nickel dioxide (NiO$_{2}$) (space group R-3m, no. 166), started as C2/m
functional: DFT (LDA)
cell volume per atom: 9.4 Å3/atom

CdZn$_{5}$S$_{3}$Se$_{3}$ (space group Cm, no. 8)
functional: SevenNet-0 (machine-learned potential)
cell volume per atom: 22.9 Å3/atom

ordered Sc$_{0.5}$In$_{0.5}$N (space group P-3m1, no. 164)
functional: DFT-PBE
cell volume per atom: 12.2 Å3/atom

ordered HgSe$_{0.5}$Te$_{0.5}$ (space group R3m, no. 160)
functional: MACE-MPA-0 (machine-learned potential)
cell volume per atom: 34.1 Å3/atom

lanthanum tantalate (LaTaO$_{4}$) (space group P2/c, no. 13)
functional: PET-OMat-S (machine-learned potential)
cell volume per atom: 14.1 Å3/atom
lab value: LaTaO4 (Cmc21): volume 13.61 Å³/atom (diffraction)

ordered Mg$_{0.25}$Zn$_{0.75}$O (space group Cm, no. 8), Cm order
functional: PET-OMat-S (machine-learned potential)
cell volume per atom: 12.4 Å3/atom

hcp calcium (space group P6$_{3}$/mmc, no. 194), started as hcp
functional: MEAM (force field)
cell volume per atom: 43.5 Å3/atom
lab value: Ca (Fm-3m): volume 43.93 Å³/atom (298 K, diffraction)

CaHfO$_{2}$S (space group P4/mmm, no. 123), at 9 GPa
functional: DFT-PBE
cell volume per atom: 16.0 Å3/atom

BaPbZr$_{2}$O$_{6}$ (barium lead zirconium oxide) (space group I4mm, no. 107), +1.6% biaxial strain in the (001) plane
functional: PET-OMAD-S (machine-learned potential)
cell volume per atom: 14.9 Å3/atom

gupeiite (triiron silicide)
functional: SevenNet-0 (machine-learned potential)
cell volume per atom: 11.0 Å3/atom
lab value: volume 11.34 Å³/atom (diffraction)

AsTaO$_{4}$ (space group Pmn2$_{1}$, no. 31)
functional: SevenNet-l3i5 (machine-learned potential)
cell volume per atom: 13.5 Å3/atom

Bi$_{7}$Br$_{3}$ (bismuth bromide) (space group C2/m, no. 12), at 3 GPa
functional: PET-OMAD-S (machine-learned potential)
cell volume per atom: 29.3 Å3/atom

SnGe$_{2}$Se$_{3}$ (space group Cm, no. 8)
functional: DFT-PBEsol
cell volume per atom: 24.0 Å3/atom

Zr3Ge3N8 (space group C2), +0.5% biaxial strain in the (100) plane
functional: SevenNet-l3i5 (machine-learned potential)
cell volume per atom: 13.1 Å3/atom

Ca$_{2}$TiRuO$_{6}$ (calcium titanium ruthenium oxide) (space group P4/mmm, no. 123)
functional: MACE-MPA-0 (machine-learned potential)
cell volume per atom: 12.0 Å3/atom

Hf$_{2}$ZrSi$_{3}$N$_{8}$ (space group P1, no. 1), +1% biaxial strain in the (010) plane
functional: MACE-MPA-0+D3(BJ) (machine-learned potential)
cell volume per atom: 11.6 Å3/atom

CuAu-ordered InGaSb2 (space group P-4m2)
functional: PET-OMat-S (machine-learned potential)
cell volume per atom: 33.2 Å3/atom

intermetallic VFe$_{2}$Sn (space group I4/mmm, no. 139), +0.5% biaxial strain in the (100) plane
functional: DFT-PBE
cell volume per atom: 13.7 Å3/atom
lab value: unstrained VFe2Sn (Fm-3m): volume 13.23 Å³/atom (diffraction)

HfV5N6 (space group P-6m2)
functional: PET-OMat-S (machine-learned potential)
cell volume per atom: 9.1 Å3/atom

CaC2 (space group R-3m)
functional: PET-MAD-S 1.6 (machine-learned potential)
cell volume per atom: 17.2 Å3/atom
lab value: CaC2 (P-1): volume 16.32 Å³/atom (diffraction)

ordered Ba$_{0.5}$Sr$_{0.5}$Ti$_{0.5}$Zr$_{0.5}$O$_{3}$ (space group F-43m, no. 216)
functional: SevenNet-l3i5 (machine-learned potential)
cell volume per atom: 13.8 Å3/atom

silica (SiO$_{2}$) (space group C222$_{1}$, no. 20)
functional: non-SCC DFTB (tight binding)
cell volume per atom: 13.9 Å3/atom
lab value: volume 15.08 Å³/atom (diffraction)

RuCoNiSi$_{6}$ (ruthenium cobalt nickel silicide) (space group P3m1, no. 156), +3% biaxial strain in the (0001) plane
functional: MACE-MPA-0 (machine-learned potential)
cell volume per atom: 14.2 Å3/atom

Ni2Ag2CdGe (space group P-6m2)
functional: PET-OMat-S (machine-learned potential)
cell volume per atom: 15.4 Å3/atom